Mg2Pb3S3Se2 in Imm2, #44, +2% isotropic strain within the (001) plane by PET-OMAD-S (machine-learned potential) -> V/N 24 A^3/atom
SrRuFeO6 in P-31c, -1.5% biaxial strain in the (0001) plane by DFT-r2SCAN -> V/N 13 A^3/atom
Ga2B3N3P2 in I-4m2, #119 by DFT-PBEsol (remark: doubtful: it relaxed to a cell whose proportions differ from the given one's by over 8%) -> V/N 10 A^3/atom
CoPd5 in R32, #155, -3% isotropic strain within the (0001) plane by SevenNet-0 (machine-learned potential) -> V/N 14 A^3/atom
fcc Pd by DFT-r2SCAN -> V/N 15 A^3/atom; vs lab value: volume 14.75 Å³/atom (diffraction)
CsCl-type IrGa by optB88-vdW -> V/N 14 A^3/atom; vs lab value: volume 13.55 Å³/atom (diffraction)
Sn3Ge3Se5Te in P4mm, +1.6% biaxial strain in the (001) plane by DFT-HSE06 -> V/N 27 A^3/atom
Zr8C4O in P-4m2, +1% biaxial strain in the (001) plane by DFT-PBEsol -> V/N 16 A^3/atom